DFT results

LaCuS₂ (P2₁/c, #14); an optimally tuned hybrid with spin-orbit coupling; calculated energy gap 2.43 eV
NaTlSe₂ (R3̄m, #166); r²SCAN+rVV10; net magnetization 0.00 μ_B/atom
K₅As₂O₄(N₃)₃ (Cm, #8); r²SCAN+rVV10; cell volume per atom 17.6 Å³/atom
ZrRhZn₂ (Fm3̄m, #225); DFT-r2SCAN; calculated energy gap 0.00 eV
CoO₂ (I4̄2d, #122); r²SCAN+U+rVV10; formation energy per atom -0.55 eV atom⁻¹
monoclinic InTaO₄; an optimally tuned hybrid (PBE-based); tuned fraction of short-range exact exchange 23.9 %; ⟨r²⟩ − ⟨r⟩² of the Wannier function used for tuning 1.10 Å²
Mg₂SnF₆ (P3̄1m, #162); DFT-HSE06; calculated Eg (direct) 5.73 eV; density ρ 3.77 g/cm^3; formation energy with respect to competing phases 50 meV atom⁻¹
MnFeCo₄Si₂ (P4/mmm, #123); DFT-PBE; site magnetic moment (max.) 3.04 μB; net magnetization 1.42 T; spin polarization ratio at the Fermi energy (absolute value) 58 %; energy of the lowest non-ferromagnetic order relative to the ferromagnetic state 89 meV per magnetic atom; vs measured: Co2Fe0.5Mn0.5Si (alloy, Heusler, Fm-3m): saturation moment per atom 1.38 μB (epitaxial film, low temperature, SQUID magnetometry)
ReRu₄B₅ (Amm2, #38); DFT-r2SCAN; cell volume per atom 10.2 Å³/atom
LiSiBO₄ (I4̄, #82); DFT-HSE06; calculated Eg (direct) 9.06 eV; density ρ 2.76 g/cm^3; formation energy with respect to competing phases -2 meV atom⁻¹
Cs₂PdTe₂ (Immm, #71); DFT-HSE06; calculated Eg (direct) 1.99 eV
CaLuNi₃Si₅ (Ima2, #46); DFT-PBE; density ρ 5.87 g/cm^3; formation energy with respect to competing phases -13 meV atom⁻¹; cohesive energy 4.99 eV atom⁻¹; density of states at the Fermi level 0.21 per eV per atom
K₃Ag₃As₂ (R3̄m, #166); DFT-r2SCAN; cell volume per atom 27.6 Å³/atom; vs measured: volume 27.64 Å³/atom (diffraction)
Tl₃TaS₄ (I4̄3m, #217); r²SCAN+rVV10; cell volume per atom 28.0 Å³/atom; vs measured: volume 28.20 Å³/atom (diffraction)
AgScSe2 (P-3m1); r²SCAN+rVV10; density ρ 6.00 g/cm^3; cohesive energy 4.47 eV atom⁻¹; vs measured: AgScSe2 (orthorhombic, AgErSe2 type, P212121): density 5.33 g/cm³ (X-ray density)
monoclinic KHCO₃ (P2₁/c, #14); PBE0; net magnetization 0.00 μ_B/atom
CaFe₂O₅ (Pmmn, #59), double counting: following, kelvin: 600; PBEsol+DMFT at 600 K, paramagnetic; energy gap from paramagnetic DMFT 1.0 eV; largest long-lived local moment along one axis in paramagnetic DMFT 3.7 μB; max. local √⟨m_z²⟩ (DMFT) 3.87 μB
Ac₂NiCoO₆ (P4/mmm, #123); DFT-r2SCAN; density ρ 9.38 g/cm^3; formation energy with respect to competing phases 22 meV atom⁻¹; cohesive energy 5.85 eV atom⁻¹; density of states at the Fermi level 0.24 per eV per atom
La2PBr2 (P-3m1); r²SCAN+rVV10; density ρ 4.95 g/cm^3; formation energy with respect to competing phases -29 meV atom⁻¹; cohesive energy 5.07 eV atom⁻¹; density of states at the Fermi level 0.33 per eV per atom
Zr₂Mn (I4/mcm, #140); DFT-PBE; density ρ 6.85 g/cm^3; formation energy with respect to competing phases 69 meV atom⁻¹; cohesive energy 5.45 eV atom⁻¹; density of states at the Fermi level 1.11 per eV per atom
Ta₃Ni₂Si (Fd3̄m, #227); r²SCAN+rVV10; calculated energy gap 0.00 eV
Hf₃Ni₂Si₃ (Cmcm, #63); DFT-r2SCAN; calculated energy gap 0.00 eV
LiCoPdF6 (C2/m); DFT-r2SCAN; calculated Eg (direct) 0.36 eV
VIrAs (Pnma, #62); DFT-r2SCAN; formation energy per atom -0.47 eV atom⁻¹